DFT results

1T'-molybdenum(IV) telluride
functional: r2SCAN+rVV10
remark: without LO-TO splitting
highest optical phonon frequency at Γ: 280 cm-1
experiment: MoTe2 (1T' monoclinic, P21/m): highest zone-centre phonon = 270 cm⁻¹ (monolayer, film, 300 K, Raman spectroscopy)

tetragonal BiInPt₂Hf₂ (I-42d)
functional: DFT (r2SCAN)
remark: without LO-TO splitting
highest optical phonon frequency at Γ: 182 cm-1

Co-Cl boracite (Co₃B₇O₁₃Cl) (R3c)
functional: r2SCAN+U
remark: without LO-TO splitting
highest optical phonon frequency at Γ: 1385 cm-1

orthorhombic Y₂Te₂S (Ibam)
functional: r2SCAN+rVV10
remark: without LO-TO splitting
highest optical phonon frequency at Γ: 349 cm-1

tetragonal Pd₂BiLiO₄ (P4/nmm)
functional: DFT (r2SCAN)
remark: without LO-TO splitting
highest optical phonon frequency at Γ: 585 cm-1

orthorhombic ZrInCuSeS₂ (Cmcm)
functional: DFT (r2SCAN)
remark: without LO-TO splitting
highest optical phonon frequency at Γ: 301 cm-1

monoclinic Cd₂AsCl₂ (P2₁/c)
functional: r2SCAN+rVV10
remark: has imaginary modes; without LO-TO splitting
highest optical phonon frequency at Γ: 284 cm-1

monoclinic Ba₂I₃Br (C2/m)
functional: r2SCAN+rVV10
remark: without LO-TO splitting
highest optical phonon frequency at Γ: 124 cm-1